At the DFT-HSE06 level, C substituting for B in Ca2IrB (R3m) (1 in 13) shows a density of states within about 0.4 eV of the Fermi level of 0.443 states/eV per atom.
According to DFT-PBEsol, a (10$\bar{1}$0)-oriented surface of hexagonal Y$_3$MnAl$_3$Ge$_2$ (yttrium manganese aluminum germanide) (P$\bar{6}$2m) (17.9 Å film) (remark: not the ground state) has a net moment of 0.24 μB per atom.
According to PBEsol+DMFT, the point defect $\mathrm{Y_{Pt}}$ in MgAgAs-type PtTiGe (1 out of 8) has a largest lasting moment of a d shell in the paramagnet of 0.107 μB and a largest instantaneous moment of a d shell of 1.563 μB.
According to DFT-r2SCAN, the point defect $\mathrm{La_{Al}}$ (q = 0) in AlLa$_{2}$Mg (P4/mmm, No. 123) (32-atom simulation cell, with respect to the elemental phases) has a defect formation energy of 1.01 eV.
At the DFT-r2SCAN level, the (0001) surface of NpI3 (P63/m) (9.1 Å film) (remark: not the ground state) shows an ionization potential of 6.14 eV.
According to DFT-PBEsol, the point defect $\mathrm{Sc_{Ti}}$ (next to 8 Ru) in AlRu$_{6}$Nb$_{2}$Ti$_{3}$ (Pmm2, No. 25) (1 out of 6) (remark: doubtful: the average over energy may be far from the value at the Fermi level itself, and can even change the other way) has a density of states within about 0.4 eV of the Fermi level of 0.377 states/eV per atom.
According to DFT-PBEsol, the point defect $\mathrm{V_{Al}}$ (q = 0) (next to 8 Al and 4 Mo) in Al$_{12}$Mo$_{2}$NbTi (I4/mmm, No. 139) (32 atoms per supercell) has a density of states within about 0.4 eV of the Fermi level of 0.258 states/eV per atom.
At the rMS-RPBEl level, In substituting for Si in Nb4ZnSi (P4/mcc) (1 in 4) shows a density of states within about 0.4 eV of the Fermi level of 0.701 states/eV per atom.
At the PET-OMat-S (machine-learned potential) level, Cu$_{2}$Ag$_{7}$ (R$\bar{3}$, No. 148) shows a volume of 16.6 Å³ per atom.
At the DFT-PBEsol level, a neutral Bi-on-Zr antisite in ZrBi (P213) (32-atom cell, Zr-rich) shows a defect formation energy of 3.18 eV.
According to DFT-HSE06, a neutral Cs vacancy (16-fold site) in CsIn3 (F222) (24-atom cell) has a calculated gap between filled and empty levels of 0.000 eV.
At the MS1 level, Al substituting for Zr in Zr2Si (I4/mcm) (1 in 16) shows a density of states within about 0.4 eV of the Fermi level of 0.590 states/eV per atom.
According to DFT (LDA), the point defect $\mathrm{V_{Si}}$ (q = 0) (next to 1 Ge, 1 Si and 2 Sn) in ordered Si$_{0.5}$Ge$_{0.25}$Sn$_{0.25}$ (Imm2, No. 44) (32 atoms per supercell) has a density of states within about 0.4 eV of the Fermi level of 0.174 states/eV per atom.
According to HISS+SOC, Mo$_{3}$CsS$_{3}$ (0001) (P6$_{3}$/m, No. 176) (8.8 Å thick) (remark: doubtful: the gap is so narrow that the bands may be crossed or inverted) has a calculated smallest direct gap of 0.135 eV.
At the DFT-PBEsol level, inverse Heusler AlCoMn$_{2}$ (F$\bar{4}$3m, No. 216) (remark: doubtful) shows a lattice constant a of 5.646 Å. Experimentally, it has a = 5.798 Å (polycrystal, powder X-ray diffraction).
According to DFT-r2SCAN, a (001)-cut slab of RhIr$_{2}$ (roughly 11 angstroms thick) has a density of states within about 0.2 eV of the Fermi level of 1.083 states/eV per atom.
According to DFT-r2SCAN, Sc3FeRu2Si3 (Amm2) has a reflectance at 589 nm of 47.87 %, a refractive index at 589 nm of 3.847, an extinction coefficient at 589 nm of 2.454, a refractive index at 193 nm of 1.832 and an extinction coefficient at 193 nm of 2.080.
At the optB86b-vdW level, a (001)-cut slab of GeTe$_{2}$ (roughly 12 angstroms thick) shows a calculated smallest direct gap of 0.302 eV.
According to PET-MAD-S 1.6 (machine-learned potential), the point defect $\mathrm{Vac_{Ga}}$ (q = 0) in GaPtV (I4mm, No. 107) (27-atom simulation cell, with respect to the elemental phases) has a defect formation energy of 1.66 eV.
At the rev-vdW-DF2 level, a neutral Pt vacancy (site 3 of 4) in Pt9InSn2 (P4/mmm) (24-atom cell, from the pure elements) (remark: doubtful: it includes the strain energy of another functional's geometry) shows a defect formation energy of 0.88 eV.
At the DFT (LDA) level, Mn$_{3}$SiGe (R$\bar{3}$m, No. 166) (remark: doubtful: it includes the strain energy of another functional's geometry) shows an energy of formation of -0.02 eV per atom.
According to DFT-HSE06, the point defect $\mathrm{Al_{Fe}}$ (q = 0) in AlNiCoFe (F$\bar{4}$3m, No. 216) (32 atoms per supercell) has a density of states within about 0.4 eV of the Fermi level of 0.187 states/eV per atom, a spin polarisation near the Fermi level of 13.96 %, a net spin moment of the cell of 43 μB and a largest spin moment on one atom of 3.505 μB.
At the MS1 level, the point defect $\mathrm{Re_{Mo}}$ (next to 2 Mo, 8 Pt and 2 W) in ordered W$_{0.5}$Mo$_{0.5}$Pt (Pm, No. 6) (1 out of 8) (remark: doubtful: it includes the strain energy of another functional's geometry) shows a substitution energy of 0.32 eV.
At the DFT-r2SCAN level, a neutral Te interstitial in Hg4ZnSeTe4 (I-4) (30-atom cell, from the pure elements) shows a defect formation energy of 1.61 eV.